Simulation summary

Calculations on Y4ZrRh5 in P4/mmm with r²SCAN yield a formation energy per atom of -0.9 eV/atom.

With r²SCAN, we obtain for Zr6NiC4 in Cmcm an average Bader charge of Zr of 1.72 e, an average Bader charge of Ni of -1.94 e and an average Bader charge of C of -2.10 e.

With r²SCAN, we obtain for Y2FePtC in P4/mmm a Drude plasma energy ħΩ_p of 3.56 eV, an RMS Fermi velocity of 4.19 ×10⁵ m/s, a ρλ of 18.0 ×10⁻¹⁶ Ω m², a smallest intraband plasma frequency of 2.90 eV, a max. plasma freq. of 4.60 eV and a resistivity–mean free path product along the best axis of 13.1 ×10⁻¹⁶ Ω m².

Calculations on Ba2GeS4 in Ama2 with r²SCAN+rVV10 yield a normalized first moment of the occupied S 3p projected density of states about the VBM of -1.36 eV.

With HSE06, we obtain for AgRuF5 in C2/c a theoretical energy band gap of 2.3 eV.

With r²SCAN, we obtain for Sc6Ni5Al in Cmmm an aluminum electric field gradient (V_zz) of -0.68 ×10²¹ V/m², an electric field gradient asymmetry η at the aluminum nucleus of 0.61, a size of the Al NMR quadrupolar coupling C_Q of 2.43 MHz and a highest pure quadrupole resonance frequency of aluminum of 0.684 MHz.

With r²SCAN, we obtain for CeIr3 in R-3m a N(E_F) of 0.76 per eV per atom.

With r²SCAN+rVV10, we obtain for Ra(NH3)2(BH4)2 in Pnc2 a mean Bader basin volume V_Bader of Ra of 30.2 Å^3, a mean Bader basin volume V_Bader of B of 3.7 Å^3, a mean Bader basin volume V_Bader of N of 19.4 Å^3 and a mean Bader basin volume V_Bader of H of 8.1 Å^3.

With r²SCAN, we obtain for HfPt4Zn2In in P4/mmm a CIE L* of 77, a colour parameter a* of -3, a CIELAB b* of 2 and a C* (CIELAB color) of 3.

With r²SCAN+U+rVV10, we obtain for RbKNiBr4 in P2_1/m a formation energy per atom of -1.4 eV/atom.

With r²SCAN+rVV10, we obtain for bayerite aluminum hydroxide a formation energy per atom of -1.9 eV/atom. Measurements on Al2O3(H2O)3 (gibbsite, P21/c) find a formation enthalpy of -2586.7 kJ/mol (298 K).

Calculations on Sr2MnMoO6 in P1 with r²SCAN+U yield a maximum spin moment within an atomic sphere of 3.32 Bohr magnetons and a stabilization energy of the best altermagnetic state over the best competing magnetic state of -2.1 meV per magnetic atom. Experimentally, Sr2MnMoO6 (P21/c) has an ordered moment of 4.17 μB (for Mn, 1.8 K, neutron powder diffraction).